Computed values

Crystal & Symmetry & System & Theory & Result & measured \\
\hline
tetragonal Be$_4$B (tetraberyllium boride) & No. 129 & - & PBEsol, quasi-harmonic to first order & average linear thermal expansion coefficient from 300 to 1000 K calculated with PBEsol 13.6 ppm/°C; mean linear thermal expansivity at room temperature calculated with the PBEsol functional 9.8 ppm/°C; mode-averaged Grüneisen parameter at room temperature calculated with the PBEsol functional 1.21 & - \\
hexagonal HgMo$_3$Se$_4$Te$_2$ & No. 187 & - & r2SCAN+rVV10 & static k value 14.9 & - \\
Pt2HgCd & P4/mmm & - & linear response in r2SCAN & electron-phonon coupling constant λ (r2SCAN) 0.18 & - \\
monoclinic AlPO$_4$ (aluminum phosphate) & No. 4 & - & DFT-r2SCAN & volume per atom 15.3 Å3/atom & AlPO4 (P3221): volume = 12.88 Å³/atom (298 K, diffraction) \\
rhombohedral In$_3$P$_3$S$_4$Sn$_4$ & No. 160 & - & r2SCAN+rVV10 & net magnetic moment μ 0.00 Bohr magnetons per atom & - \\
olivine-type Mg$_2$Se$_4$Sn & - & - & r2SCAN+rVV10 & density ρ 4.59 g/cm^3; energy relative to the most stable decomposition products 11 meV/atom; atomization energy per atom 3.58 eV per atom & - \\
tetragonal Li-Pt-In compound LiPt$_2$In & No. 139 & - & DFT-r2SCAN & r2SCAN resistivity of a square wire of width 8 nm at room temperature 11.4 μΩ·cm & - \\
NaLaTe2 & R-3m & element: Na & r2SCAN, harmonic & r2SCAN frequency of the lowest optical mode at Γ (negative values denote imaginary frequencies) 87 1/cm; highest optical phonon frequency at the Gamma point calculated with r2SCAN without LO/TO splitting 156 1/cm; lowest r2SCAN vibrational frequency among modes that double the unit cell (negative for an imaginary mode) 27 1/cm; largest imaginary phonon frequency (r2SCAN, given as negative, 0 if none) 0 1/cm; r²SCAN maximum phonon frequency ω$_{max}$ 172 1/cm; mode-averaged phonon frequency ω$_{avg}$ from the r2SCAN meta-GGA 97 1/cm & - \\
BaPtGeH & P3m1 & - & DFT-r2SCAN & density ρ 8.00 g/cm^3; atomization energy per atom 4.13 eV per atom; DOS at the Fermi level 0.459 per eV per atom & - \\
Mn2Co2C & P4/mmm & - & DFT-PBE & volume per atom 10.7 Å3/atom & - \\
RbGeBr3 & R3c & - & DFT-r2SCAN & net magnetic moment μ 0.00 Bohr magnetons per atom & - \\
tetragonal rubidium gold hydride RbAuH$_4$ & No. 140 & - & DFT-PBEsol & volume per atom 16.4 Å3/atom & - \\
hexagonal hafnium molybdenum beryllium arsenide Hf$_3$Mo$_3$BeAs$_2$ & No. 189 & - & DFT-r2SCAN & calculated energy gap 0.00 eV & - \\
SiCH2Cl2 & Cc & - & r2SCAN+rVV10 & volume per atom 16.1 Å3/atom & - \\
orthorhombic rubidium yttrium bromide RbYBr$_4$ & No. 36 & - & DFT-r2SCAN & density ρ 3.59 g/cm^3; energy relative to the most stable decomposition products 28 meV/atom; atomization energy per atom 3.80 eV per atom & - \\
orthorhombic sodium barium oxide Na$_2$Ba$_4$O$_3$ & No. 21 & - & DFT-r2SCAN & formation enthalpy -1.77 eV per atom & - \\
trigonal K$_2$O$_8$P$_2$Zr & No. 147 & - & DFT-r2SCAN & high-frequency dielectric constant 2.55; lowest optical phonon frequency 92 1/cm; maximum phonon frequency ω$_{max}$ at Γ (with NAC) 1194 1/cm; greatest of the three principal refractive indices 1.61; largest principal value of Z*(Zr) 5.72 e & - \\
MgB2C2 & Pbcn & temperature: 300 & Boltzmann equation in r2SCAN & average κ$_L$ at room temperature (BTE, r2SCAN) 34.29 W/m-K & - \\
rhombohedral Hf-V-Os compound Hf$_2$V$_3$Os & No. 166 & - & time-dependent LDA & position of the main maximum of −Im(1/ε) in TD-DFT 21.1 eV & - \\
Cs2Ti3O7 & P21/c & - & r2SCAN+rVV10 & volume per atom 20.1 Å3/atom & - \\
hexagonal sodium yttrium platinum arsenide NaYPt$_2$As$_2$ & No. 194 & - & DFT-PBEsol & bulk resistivity at room temperature 54.4 μΩ·cm & - \\
CsPbF3 & R3c & - & at 0 K, r2SCAN & max. clamped EO coefficient r$_{ij}$ 9.33 pm/V; clamped n³r along the optimal direction 43.3 pm/V; highest ratio of constant-strain n³r to relative permittivity along the field 3.17 pm/V & - \\
hexagonal Ca-Pd-Ga compound Ca$_3$PdGa$_5$ & No. 189 & - & DFT-r2SCAN & density ρ 4.95 g/cm^3; energy relative to the most stable decomposition products 34 meV/atom; atomization energy per atom 3.36 eV per atom; DOS at the Fermi level 0.38 per eV per atom & - \\
monoclinic AlBr$_3$ (aluminum bromide) & No. 12 & - & r2SCAN+rVV10 & net magnetic moment μ 0.00 Bohr magnetons per atom & - \\